## CaNb3O6 (Immm)
HSE06 results
computed Eg^dir: 0.49 eV

## Li6Ni2MnSc2VMo4O16 (P222)
HSE06 results
computed Eg^dir: 2.88 eV
density: 5.31 g/cm3
ΔE vs. competing phases: 119 meV atom⁻¹

## La2PNSe4 (P21/c)
r²SCAN results
computed Eg^dir: 1.80 eV

## CuZn2FeTe4 (I-42m)
HSE06 results
computed Eg^dir: 1.04 eV

## orthorhombic perovskite BaZrS3
HSEsol results
computed Eg^dir: 1.70 eV
computed E_gap with SO coupling: 1.65 eV
density: 4.44 g/cm3
ΔE vs. competing phases: -25 meV atom⁻¹
experimental value: band gap 1.73 eV (perovskite, direct, UV-Vis and photoluminescence), band gap 1.78 eV (powder, diffuse reflectance)

## SrCoN (Cmcm)
HSE06 results
computed Eg^dir: 1.55 eV
density: 4.53 g/cm3
ΔE vs. competing phases: 46 meV atom⁻¹

## SrC2 (I4/mcm)
HSE06 results
computed Eg^dir: 2.63 eV

## InAlS3 (P6_1)
HSE06 results
computed Eg^dir: 3.53 eV

## rock-salt BaS (Fm-3m)
HSE06 results
computed Eg^dir: 3.28 eV
experimental value: smallest direct gap 3.94 eV (NaCl structure, 2 K, at X)

## SrY2NiO5 (Cmcm)
r²SCAN+U results
computed Eg^dir: 3.47 eV

## Y2ZrGeSe6 (P2/c)
r²SCAN+rVV10 results
computed Eg^dir: 0.96 eV

## GaSn3As5 (C222)
r²SCAN+rVV10 results
computed Eg^dir: 0.60 eV